Computed values

NaLaSi2O6 [P4/mmm]
functional: r2SCAN
average volume per atom: 9.5 Å^3/atom

Pb7S3Se3Te [R3m], (0001)-plane biaxial strain: -2%
functional: SevenNet-0 (machine-learned potential)
average volume per atom: 29.0 Å^3/atom

Sc2TiO3 [P-3m1]
functional: r2SCAN
average volume per atom: 10.6 Å^3/atom

Hf3Ge2 [P4/mbm], at p = 2.5 GPa
functional: PBEsol
average volume per atom: 18.0 Å^3/atom

CuAg7 [Fm-3m]
functional: PBEsol
average volume per atom: 16.1 Å^3/atom

SiH4 [C2/c], at 4 GPa
functional: HSE06+D3
remark: doubtful: two programs disagree under rev-vdW-DF2
average volume per atom: 9.1 Å^3/atom

filled skutterudite LaOs4As12
functional: PET-OMat-S (machine-learned potential)
average volume per atom: 19.0 Å^3/atom

C18H16N2O4 [P-1], at p = 1.5 GPa
functional: rVV10
average volume per atom: 8.6 Å^3/atom
observed: C18H16N2O4 (P-1) at ambient pressure: volume = 9.92 Å³/atom (293 K, diffraction)

Ba3MnO4 [R-3c]
functional: rigid-ion Morse (force field)
remark: doubtful: it relaxed to a cell whose proportions differ from the given one's by over 8%
average volume per atom: 19.3 Å^3/atom

RhCuO3 [C2/m]
functional: CHGNet 0.3.0 (machine-learned potential)
average volume per atom: 11.4 Å^3/atom

Ti3MoSe8 [P-3m1]
functional: rev-vdW-DF2
average volume per atom: 21.0 Å^3/atom

Ti2TaMoNi2 [P4mm]
functional: PBEsol
average volume per atom: 14.2 Å^3/atom

ScTa2Sn4 [I4/mmm]
functional: PBEsol
average volume per atom: 21.3 Å^3/atom

α-cristobalite GeO2 [P41212], +1.6% biaxial strain in the (100) plane
functional: PBEsol
average volume per atom: 15.3 Å^3/atom
observed: unstrained GeO2 (P42/mnm): volume = 9.23 Å³/atom (diffraction)

V4Zn4Co [I4/mmm]
functional: PBEsol
average volume per atom: 12.8 Å^3/atom

Ca3SnF2 [Cmcm], at 2 GPa
functional: PBEsol
average volume per atom: 21.5 Å^3/atom

SnMo3Se3Te5 [P3m1]
functional: rev-vdW-DF2
average volume per atom: 24.6 Å^3/atom

V2Nb7 [C2/m], at 2 GPa
functional: r2SCAN
average volume per atom: 16.8 Å^3/atom

Cd4SnSiO8 [P3m1]
functional: HSE06
average volume per atom: 14.3 Å^3/atom

La4IrO7 [C2/m], at 6 GPa
functional: MACE-MPA-0 (machine-learned potential)
average volume per atom: 14.9 Å^3/atom

HfO2 [Pbcn]
functional: PBEsol
average volume per atom: 12.1 Å^3/atom
observed: HfO2 (P21/c): volume = 11.53 Å³/atom (diffraction)

ZnS (zinc sulfide) [P3m1]
functional: rVV10
average volume per atom: 20.3 Å^3/atom
observed: ZnS (16-layer polytype, P63mc): volume = 19.78 Å³/atom (diffraction)

Rb2ScSbSe4 [P2/m]
functional: r2SCAN
average volume per atom: 29.4 Å^3/atom

Sc2CoIn [P4/mmm]
functional: LDA
remark: doubtful
average volume per atom: 17.5 Å^3/atom

Mn2Fe3Zn3 [Pmmm]
functional: PBEsol
average volume per atom: 12.0 Å^3/atom

C28H12F4N4O2S2 [P-1]
functional: rVV10
average volume per atom: 10.9 Å^3/atom
observed: volume = 11.58 Å³/atom (298 K, diffraction)

beta-MnNi
functional: PBEsol
remark: doubtful: the cell's symmetry or starting geometry may have kept it from a lower structure
average volume per atom: 11.5 Å^3/atom
observed: volume = 13.23 Å³/atom (diffraction)

ScInPbCl6 [P312], uniaxial strain ∥ [0001]: +1%
functional: r2SCAN
average volume per atom: 31.9 Å^3/atom

rutile tin dioxide [P4_2/mnm]
functional: PBEsol
average volume per atom: 12.2 Å^3/atom
observed: volume = 11.97 Å³/atom (diffraction)

PF3 (phosphorus trifluoride) [Ama2], at p = 2 GPa
functional: rev-vdW-DF2
average volume per atom: 14.5 Å^3/atom

MgCdHg2Te4 [P3m1]
functional: HSE06
average volume per atom: 35.0 Å^3/atom

Mo4Ru5Al [P4/mmm]
functional: BEEF-vdW
average volume per atom: 14.7 Å^3/atom